Simulation summary

| Crystal | Space group | Case | Theory | Remark | Result | lab value |
|---|---|---|---|---|---|---|
| Ti4La4CaO15 | No. 165 | - | GGA-PBEsol | - | electronic dielectric constant 6.12; frequency of the softest optical mode at the Brillouin-zone center 37 cm⁻¹; highest Γ-point phonon frequency including LO–TO splitting 771 cm⁻¹; mean wavenumber of the polar vibrational modes 87 cm⁻¹ | - |
| InMg5As | No. 123 | - | r2SCAN+rVV10 | - | hyperbolic window width ΔE 0.00 eV; CIELAB chroma C*_ab 2; color coordinate L* 84; a* value 0.00; CIE b* -2; minimum plasma energy over polarizations 5.16 eV | - |
| RbAuZn | P-3m1 | (10-12) surface | r²SCAN | perhaps lowered by a distortion | surface formation energy 0.36 J/m^2 | - |
| NbTlSe3 | No. 14 | temperature: 300 | derived from AMSET without the carriers' screening of phonons (r2SCAN's bands fitted to HSE06's, with spin-orbit coupling), and from the phonons' Boltzmann equation (r2SCAN+rVV10) | - | peak n-type ZT at 600 K with the lattice thermal conductivity scaled from 300 K 0.66 | - |
| NiSi4P3 | No. 160 | - | r²SCAN | - | magnetization M 0.00 μB/atom | - |
| Tl6UO12 | R-3 | temperature: 300 | Boltzmann equation in r2SCAN | - | average κ_L at room temperature (BTE, r2SCAN) 2.40 W m⁻¹ K⁻¹; lattice contribution to the thermal conductivity along the least conducting axis at room temperature, calculated by solving the BTE with the r²SCAN functional 2.21 W m⁻¹ K⁻¹; highest-to-lowest directional ratio of lattice thermal conductivity κ_l at room temperature obtained by solving the BTE with r2SCAN force constants 1.25; r2SCAN average phonon linewidth-to-frequency ratio at room temperature 5.3 %; wave-like tunneling fraction of the lattice thermal conductivity at room temperature calculated with r2SCAN 29 % | - |
| Se8S | No. 5 | - | r²SCAN | - | volumetric mass density 4.20 g/cm³; E_hull (compound itself excluded from the hull) 15 meV/atom; E_coh 2.56 eV per atom | - |
| BiGa3InNa3KSb15 | No. 6 | - | strained cells' stresses (r2SCAN+rVV10) | - | longitudinal modulus used as AMSET input 47 GPa | - |
| LaSr3O4 | No. 139 | - | r²SCAN | - | compression modulus 103 GPa | - |
| NpCdO4 | No. 65 | - | r2SCAN+U | - | magnetization M 0.00 μB/atom | - |
| Bi2Te3 | No. 164 | - | r2SCAN+rVV10 | - | compression modulus 28 GPa | Bi2Te3 (alpha, rhombohedral tetradymite, R-3m): bulk modulus = 32.5 GPa |
| NiBe2O3 | No. 36 | (100) face | r²SCAN | - | surface formation energy 1.09 J/m^2 | - |
| LaYO4 | No. 8 | - | r²SCAN | - | r2SCAN phonon thermal conductivity in the a direction at room temperature from Boltzmann transport theory 9.21 W m⁻¹ K⁻¹; BTE-calculated b-direction phonon thermal conductivity κ_ph at room temperature in r2SCAN 9.20 W m⁻¹ K⁻¹; κ_L along c at room temperature (r2SCAN-BTE) 6.95 W m⁻¹ K⁻¹; phonon mean-free-path at a normalised accumulated thermal conductivity of 0.5 at room temperature (Peierls–Boltzmann equation, r²SCAN) 33.4 nm; r2SCAN-BTE orientationally averaged lattice thermal conductivity at room temperature in the isotopically pure limit 8.50 W m⁻¹ K⁻¹; four-phonon contribution to the total scattering rate of heat-carrying phonons at room temperature (BTE, r2SCAN) 4.4 % | - |
| TaTiCaLiO6 | No. 86 | - | r²SCAN | - | average volume per atom 10.8 Å3/atom | - |
| orthorhombic NiGe | No. 62 | - | linear response in r2SCAN | - | EPC constant λ (r2SCAN, SOC-corrected where applicable) 0.22 | - |
| MgTi3N4 | Cmmm | - | r²SCAN | - | modulus of rigidity (G) 200 GPa; elastic modulus (E) 478 GPa | - |